Relaxed structures from a DFT study of interstitial Cu in InP (F-43m)

They can include metastable forms and reference structures, such as a clean host or a free molecule. Learned potentials proposed many of the starting structures, and made any amorphous part.

A periodic cell (CuIn27P27, charge +1), relaxed in r2SCAN+rVV10:
55
Lattice="-8.8286 0 8.8286 0 8.8286 8.8286 -8.8286 8.8286 0" pbc="T T T"
In -2.911 2.916 0.006
In -5.868 5.87 0.066
In -5.868 2.935 2.94
In -8.813 5.877 2.938
In -2.938 5.874 2.941
In -5.881 8.814 2.939
P -4.404 4.402 4.407
P -7.345 7.34 4.407
P -10.288 10.283 4.409
In -5.87 0.052 5.869
In -8.81 2.933 5.881
In -2.936 2.933 5.868
In -11.68 5.875 5.883
In -5.875 5.878 5.876
In -0.065 5.87 5.871
In -8.812 8.814 5.87
In -2.937 8.815 5.883
In -5.875 11.68 5.882
P -7.344 4.403 7.344
P -4.403 7.34 7.347
P -10.276 7.362 7.367
P -13.22 10.294 7.355
P -7.36 10.272 7.366
P -10.302 13.214 7.357
In -5.88 2.934 8.806
In -8.81 5.873 8.813
In -11.76 8.828 8.825
In -5.867 8.813 8.816
In -8.821 11.763 8.822
In -11.764 14.707 8.815
P -10.285 4.413 10.295
P -13.217 7.358 10.304
P -7.364 7.362 10.281
P -16.164 10.28 10.284
P -10.292 10.295 10.292
P -4.407 10.282 10.296
P -13.224 13.216 10.275
P -7.354 13.214 10.304
P -10.282 16.16 10.287
In -5.879 5.875 11.684
In -17.651 11.748 11.747
In -8.825 8.83 11.759
In -11.763 11.766 11.761
In -11.748 17.645 11.752
P -10.299 7.359 13.22
P -13.219 10.274 13.222
P -7.355 10.294 13.222
P -10.275 13.214 13.226
P -16.145 13.249 13.261
P -13.25 16.135 13.255
Cu -14.693 14.681 14.701
P -16.141 16.132 16.145
P -10.28 10.278 16.171
P -13.25 13.247 16.154
In -17.641 17.641 17.648
